First-principles data

## fluorite-type AuGa2
r2SCAN results
remark: doubtful: it includes the strain energy of another functional's geometry
formation energy from the elements: -0.23 eV per atom

## carbon (C), nanosheet
HSE06+D3(BJ) results
calculated energy gap between occupied and unoccupied states: 0.000 eV

## C6Si5Sn (space group P3m1), gallium atom occupying a silicon lattice site (Ga_Si) (site 1 of 5), substitution level 1/15
PBE results
substitution energy E_sub: 2.03 eV

## MnOTeZn (space group P3m1), (11-20) surface, 7.8-Å-thick slab
LDA+U results
ionization energy: 5.34 eV

## AlGaO3 (space group R32), zinc atom occupying an aluminum lattice site (Zn_Al), with 25% zinc
B3LYP results
calculated widest DOS gap near the Fermi level E_F: 4.720 eV
calculated energy gap between occupied and unoccupied states: 0.000 eV
total spin magnetic moment of the cell: 1 μ_B
largest on-site spin moment: 0.142 μ_B
experiment: AlGaO3 (alloy, R-3c): band gap = 6.45 eV (film, XPS energy-loss onset)

## Al3GaMg2O8 (space group R-3m)
LDA results
calculated widest DOS gap near the Fermi level E_F: 4.505 eV
calculated energy gap between occupied and unoccupied states: 4.505 eV

## ordered Ga0.5Al0.5As (space group P3m1), (11-20) surface, 8.0-Å-thick slab
HSE06 results
ionization energy: 5.78 eV

## MgGeTe3 (space group Pm)
HSE06 results
calculated E_g: 0.55 eV

## CsTlP2S6 (space group Imm2)
MACE-MPA-0 (machine-learned potential) results
volume per atom: 30.5 Å3/atom

## LaBiO2I2, As substituting for Bi in a sheet, 1 in 4
PBE results
substitution energy E_sub: 0.75 eV

## akimotoite (magnesium metasilicate) (space group R-3), (11-20) surface, 7.2-Å-thick slab
PBE results
conduction band minimum below the vacuum level: 3.28 eV

## NbC (space group F-43m), (110) surface, 10.2 Å film
PBEsol results
workfunction: 3.93 eV
experiment: NbC (Fm-3m): work function = 3.8 eV

## PbGe (space group R-3m)
PBE results
average DOS within approximately ±0.2 eV of the Fermi level: 0.427 states/eV per atom
mean Fermi velocity ⟨v_F⟩: 10.79 10⁵ m/s

## WMoO6 (space group Pmc21), sheet, 2 layers
rVV10 results
cleavage energy: 0.47 J m⁻²

## ordered InSe0.5S0.5 (space group R3m), nanosheet, 1-layer-thick film
PBE+D3 results
directionally averaged hole effective mass (harmonic mean): 3.958 m_0

## 2H β-gallium selenide, nanosheet, 1-layer-thick film
PBEsol+D3(BJ) results
calculated smallest valence-to-conduction band gap at the same k-point: 2.414 eV
experiment: bulk GaSe (P63/mmc): smallest direct gap = 1.97 eV (powder, diffuse reflectance)

## BC2N (space group Pmm2), neutral nitrogen antisite on the boron site (N_B), supercell size: 32 atoms
PBEsol results
total spin magnetic moment of the cell: 1.968 μ_B

## half-Heusler MnNiSb, (110) surface, 6.2-Å-thick slab
PBEsol results
average DOS within approximately ±0.2 eV of the Fermi level: 0.394 states/eV per atom
largest on-site spin moment: 3.752 μ_B

## HoSb2Sc (space group R-3m), (11-20) surface, 4.2-Å-thick slab
PBEsol results
net spin moment: 0.96 μ_B/atom

## B3Nb2V (space group I4/mmm)
LDA results
bulk modulus B: 254 GPa

## HfO6Sr2Ti (space group I4/m)
PBE results
unit-cell edge length a: 5.671 Å
cell parameter along the c axis: 8.132 Å
calculated density: 6.319 g/cm3
mean NN distance: 2.122 Å
minimum interatomic distance: 1.981 Å

## CoNiSi4 (space group P4/nmm), (100) surface, 7.5-Å-thick slab
PBEsol results
calculated E_g: 0.00 eV

## BiSbTe3 (space group R3m)
r2SCAN+D3(BJ) results
remark: doubtful: it includes the strain energy of another functional's geometry
formation energy from the elements: -0.19 eV per atom

## Li5O5Sb (space group C2/m), neutral hydrogen interstitial (H_i), vs. pure elements, 44 atoms/cell
r2SCAN results
remark: doubtful: it includes the strain energy of another functional's geometry
defect formation enthalpy ΔH_f: 2.31 eV